Measurements on undoped Cu3AsS4 (Pmn21) find a band gap of 1.24 eV.
Task: estimate the PBEsol result for Al substituting for As in Cu3AsS4 (Pmn21) (1 in 4).
Answer: calculated widest gap near the Fermi level 1.072 eV and calculated gap between filled and empty levels 0.000 eV

Q: What does HSEsol give for ZrV4IrGa2 (I4/mmm) (remark: doubtful: it includes the strain energy of another functional's geometry)?
A: The energy of mixing from Zr5IrGa2 and V5IrGa2 in the I4/mmm structure is 135.6 meV/atom.

Task: estimate the HSE06 result for the neutral S vacancy in hexagonal Mo₂SSe₂Te (P6̄m2) (36 atoms/cell) (remark: doubtful: the run may have ended in a false, metastable or unconverged electronic or spin state).
Answer: calculated gap between filled and empty levels 0.000 eV, net spin moment of the cell 0.500 μB and largest spin moment on one atom 0.149 μB

Task: estimate the GFN1-xTB (tight binding) result for As substituting for Mo in 3R-MoS2 (R3m) (1 in 16) (remark: doubtful: it relaxed to a cell whose proportions differ from the given one's by over 8%).
Answer: calculated widest gap near the Fermi level 0.472 eV and calculated gap between filled and empty levels 0.000 eV

Task: estimate the r2SCAN result for tetragonal Fr₂TaOCl₅(1 0 0) (I4mm) (slab thickness = 7.1 Å).
Answer: surface energy 0.1 J/m2

Task: estimate the PET-OMat-S (machine-learned potential) result for the neutral In vacancy in rhombohedral In₃GaAl₂N₆ (indium gallium aluminum nitride) (R3) (24-atom supercell, elemental reference states).
Answer: defect formation energy 5.8 eV

Task: estimate the LDA result for tetragonal SrYSb (strontium yttrium antimonide) (I4/mmm) (remark: doubtful: it includes the strain energy of another functional's geometry).
Answer: energy of formation -0.9 eV/atom

Task: estimate the PBEsol result for tetragonal Ni₂MnGa intermetallic (I4/mmm).
Answer: volume 12 Å³/atom

Task: estimate the PET-OMat-S (machine-learned potential) result for Bi-site Pb in trigonal PdSn₆Bi₂ intermetallic (P31m) (1/6 substitution).
Answer: substitution energy -0.1 eV

Task: estimate the optB86b-vdW result for monoclinic ZrTiAg₈ intermetallic (C2/m) (remark: doubtful: it includes the strain energy of another functional's geometry).
Answer: energy of formation 0.0 eV/atom

Q: What does PBEsol give for trigonal BaY₂S₃ (barium yttrium sulfide) (P3̄m1)?
A: The density of states within about 0.2 eV of the Fermi level is 0.369 states/eV per atom, the shear modulus (Hill average) is 44.78 GPa, the Young's modulus (Hill average) is 113.2 GPa, the elastic constant C11 is 132.4 GPa, the elastic constant C12 is 39.37 GPa and the elastic constant C13 is 62.42 GPa.

Q: What does r2SCAN give for cubic NaMoF₆ (sodium molybdenum fluoride) (Fm3̄m)?
A: The density of states within about 0.2 eV of the Fermi level is 0.980 states/eV per atom, the spin polarisation near the Fermi level is 100 % and the largest spin moment on one atom is 0.645 μB.

Q: What does PBEsol give for Pt-site Cu in tetragonal MnPtNi₂ intermetallic (I4̄m2) (1/8 substitution)?
A: The lattice constant a is 3.611 Å, the lattice constant c is 7.290 Å, the mean distance from the doped site to its 12 nearest neighbours is 2.529 Å and the change in volume per atom is -0.908 %.

Q: What does r2SCAN give for a sheet of SbS2?
A: The electron affinity is 3.3 eV.

Task: estimate the HSE06 result for orthorhombic Ti₃NSe(1 1 0) (Cmcm) (slab thickness = 6.1 Å).
Answer: work function 3.6 eV

Task: estimate the PBEsol result for a (110) film of YbIr (about 12 Å thick) (remark: doubtful).
Answer: density of states within about 0.2 eV of the Fermi level 0.623 states/eV per atom

Q: What does PBEsol give for the neutral S vacancy (next to 3 Hg and 1 Zn) in monoclinic MgHg₃Zn₂S₆ (magnesium mercury zinc sulfide) (Cm) (36-atom supercell, elemental reference states)?
A: The defect formation energy is 1.6 eV.

Q: What does r2SCAN-L give for Sr2Ni4MgZn5 (Cmmm)?
A: The density of states within about 0.4 eV of the Fermi level is 0.515 states/eV per atom and the energy of mixing from SrNi2Zn3 and SrNi2Mg3 in the P6/mmm structure is -1.356 meV/atom.

Q: What does BEEF-vdW give for Nb2CrCo (P4/mmm)?
A: The volume is 15 Å³/atom.

Task: estimate the SCAN+rVV10 result for a sheet of monoclinic Hf₂TiS₅Se (Cm) (1L).
Answer: ionization energy 6.3 eV

Task: estimate the r2SCAN result for the neutral Ir vacancy in cubic IrPTe (P2₁3) (24-atom supercell, elemental reference states).
Answer: defect formation energy 4.5 eV

Task: estimate the rVV10 result for a sheet of monoclinic PoHgSe₂ (C2/m) (2L).
Answer: electron affinity 4.4 eV

Q: What does LDA give for the (1 1 0) face of tetragonal WMoAl₂ intermetallic (P4mm) (slab thickness = 9.1 Å)?
A: The density of states within about 0.2 eV of the Fermi level is 0.509 states/eV per atom.

Task: estimate the PBEsol result for Co-site Ni (13-fold site) in tetragonal Ti₃Co₂ intermetallic (P4/mmm) (1/16 substitution) (remark: doubtful).
Answer: net spin moment of the cell 7.729 μB

Q: What does r2SCAN+rVV10 give for YMnGeO5 (P-1)?
A: The calculated widest gap near the Fermi level is 1.294 eV and the calculated gap between filled and empty levels is 1.294 eV.

Task: estimate the HSE06 result for AgCu3Al2 (P3m1) (remark: doubtful: it includes the strain energy of another functional's geometry).
Answer: energy of formation 0.0 eV/atom

Q: What does r2SCAN give for Sb-site Ge in triclinic RbSbF₃Br (P1̄) (1/6 substitution) (remark: doubtful: the result may have an error that comes from the set-up or the analysis)?
A: The largest spin moment on one atom is 0.176 μB.

Task: estimate the HSE06 result for In-site Co in chalcopyrite CuInSe₂ (I4̄2d) (1/10 substitution) (remark: doubtful: it includes the strain energy of another functional's geometry).
Answer: substitution energy 0.7 eV

Q: What does SOGGA11 give for a neutral Sr interstitial in Sr2In2Al (C2/m) (30-atom cell, from the pure elements) (remark: doubtful: it includes the strain energy of another functional's geometry)?
A: The defect formation energy is 2.6 eV.

Q: What does PET-OMat-S (machine-learned potential) give for the (1 1 0) face of cubic HfPtCuIn intermetallic (F4̄3m) (slab thickness = 6.8 Å)?
A: The surface energy is 1.3 J/m2.

Q: What does PBEsol give for monoclinic CsTlTeSe₂ (C2/m)?
A: The volume is 35 Å³/atom.

Task: estimate the HSE06 result for a neutral In-on-Ni antisite (site 1 of 2) in hexagonal Ni₆InSb (nickel indium antimonide) (P6̄m2) (24 atoms/cell).
Answer: density of states within about 0.4 eV of the Fermi level 0.402 states/eV per atom